First-principles data

Within r2SCAN+D3(BJ), Cl substituting for Te (site 2 of 4) in Cd7Se3Te4 [R3m] (1 in 12) is found to have a calculated widest gap near the Fermi level of 0.390 eV and a calculated gap between filled and empty levels of 0.000 eV.
A neutral Se monovacancy (site 3 of 3) in a sheet of HfSnSSe3 (24 atoms per supercell) was studied in MS1, where its calculated widest gap near the Fermi level equals 0.797 eV and its calculated gap between filled and empty levels equals 0.797 eV.
A Bi-for-Se substitution (site 3 of 4) in Ga8Te3Se4S [#1] (substituted fraction x = 1/8) was studied in M06-SX, where its calculated widest gap near the Fermi level equals 0.450 eV and its calculated gap between filled and empty levels equals 0.000 eV.
Within hybrid DFT (HSE06), a neutral Te-on-Ge antisite in LaAgGeTe3 [P21/m] (24-atom cell) is found to have a calculated widest gap near the Fermi level of 0.685 eV and a calculated gap between filled and empty levels of 0.685 eV.
akimotoite (MgSiO3) was studied in hybrid DFT (HSE06), where its calculated widest gap near the Fermi level equals 8.185 eV and its calculated gap between filled and empty levels equals 8.185 eV. In the lab, MgSiO3 (enstatite, Pbca) shows a band gap of 8.8 eV (300 K, normal-incidence specular reflectance).
A Co-for-Sb substitution (5-fold site) in stibnite Sb2S3 (substituted fraction x = 1/16) was studied in TASK, where its calculated widest gap near the Fermi level equals 1.048 eV and its calculated gap between filled and empty levels equals 1.048 eV. As measured, undoped Sb2S3 (stibnite, Pnma) has a band gap of 1.72 eV.
Y2Sc3In3N8 [#115] was studied in r2SCAN+D3(BJ)-ATM, where its calculated widest gap near the Fermi level equals 0.729 eV and its calculated gap between filled and empty levels equals 0.729 eV.
A sheet of HfZr2TiS8 was studied in DFT-PBEsol, where its calculated widest gap near the Fermi level equals 0.596 eV and its calculated gap between filled and empty levels equals 0.596 eV.
RbEuS2O8 [#15] was studied in hybrid DFT (HSE06), where its calculated widest gap near the Fermi level equals 3.733 eV, its calculated gap between filled and empty levels equals 2.923 eV and its largest spin moment on one atom equals 5.979 μB.
A neutral O vacancy (next to 1 Nb) in VNbW2O10 [P4mm] (28-atom cell) was studied in DFT (r2SCAN) (remark: doubtful: the moment doesn't fit the electron count, so bands are partly filled on this k-mesh), where its calculated widest gap near the Fermi level equals 1.973 eV and its calculated gap between filled and empty levels equals 0.000 eV.
A La-for-Y substitution in Y2ScAlO6 [#14] (substituted fraction x = 1/8) was studied in AM05, where its calculated widest gap near the Fermi level equals 4.494 eV and its calculated gap between filled and empty levels equals 4.494 eV.
A neutral N monovacancy (site 1 of 2) in CsKNiC4N4 [#15] (44 atoms per supercell) was studied in HSE03, where its calculated widest gap near the Fermi level equals 2.519 eV, its calculated gap between filled and empty levels equals 2.519 eV, its net spin moment of the cell equals 1 μB and its largest spin moment on one atom equals 0.227 μB.
A Mo-for-As substitution in CaAgAsO4 [#63] (substituted fraction x = 1/4) was studied in optPBE-vdW, where its calculated widest gap near the Fermi level equals 1.381 eV and its calculated gap between filled and empty levels equals 0.000 eV.
Co substituting for Hf in HfS3 [P21/m] (1 in 8) was studied in rVV10 (remark: doubtful), where its calculated widest gap near the Fermi level equals 0.448 eV. In experiments on undoped HfS3 (ZrSe3 type, P21/m), the optical gap is 2.8 eV (optical absorption).
A neutral Ca monovacancy in CaGaI3 [#12] (30 atoms per supercell) was studied in DFT (r2SCAN), where its calculated widest gap near the Fermi level equals 1.568 eV and its calculated gap between filled and empty levels equals 1.568 eV.
Within hybrid DFT (HSE06), a neutral Zn monovacancy (next to 1 S, 1 Se and 2 Te) in Zn6S3Se2Te [#8] (36 atoms per supercell) is found to have a calculated widest gap near the Fermi level of 1.393 eV and a calculated gap between filled and empty levels of 1.393 eV.
Within DFT-PBEsol, a neutral In interstitial in InAlS3 [#194] (30 atoms per supercell) is found to have a calculated widest gap near the Fermi level of 0.291 eV and a calculated gap between filled and empty levels of 0.000 eV.
An Ir-for-Al substitution in AlAs (substituted fraction x = 1/27) was studied in DFT (r2SCAN) (remark: doubtful), where its calculated widest gap near the Fermi level equals 0.550 eV. As measured, undoped AlAs (F-43m) has a band gap of 2.2 eV (298 K).
Ga7P6Sb [#160] was studied in hybrid DFT (HSE06), where its calculated widest gap near the Fermi level equals 0.647 eV and its calculated gap between filled and empty levels equals 0.647 eV.
Ag2CdO4 [#15] was studied in hybrid DFT (HSE06), where its calculated widest gap near the Fermi level equals 2.217 eV and its calculated gap between filled and empty levels equals 2.217 eV.
Within hybrid DFT (HSE06), a neutral Br monovacancy in Li2HgBr4 [#111] (28 atoms per supercell) (remark: doubtful) is found to have a calculated widest gap near the Fermi level of 1.612 eV.
Within DFT (r2SCAN), a Cr-for-Mo substitution in scheelite-type SrMoO4 (substituted fraction x = 1/4) is found to have a calculated widest gap near the Fermi level of 3.117 eV and a calculated gap between filled and empty levels of 3.117 eV.
A neutral Hf monovacancy (site 2 of 2) in Hf2TiGeO8 [#3] (36 atoms per supercell) was studied in GW (G₀W₀@r2SCAN), where its calculated widest gap near the Fermi level equals 2.136 eV and its calculated gap between filled and empty levels equals 2.136 eV.
2H delafossite AgAlO2 was studied in SCAN+rVV10, where its calculated widest gap near the Fermi level equals 1.830 eV and its calculated gap between filled and empty levels equals 1.830 eV. Measurements on AgAlO2 (Pna21) find a band gap of 2.95 eV (powder).